DFT results

Calculations on trigonal Pb₃P₂Se₆ in P-3, #147 (uniaxially strained by +2% along [1-100]) with HSE06 hybrid DFT yield a volume per atom of 29 Å3/atom.
When unstrained In2S3 (R-3c) is measured, the volume is 21.83 Å³/atom (diffraction). With MACE-MPA-0 (machine-learned potential), we obtain for monoclinic indium sulphide in Cc, #9 (uniaxially strained by -1.5% along [010]) a volume per atom of 27 Å3/atom.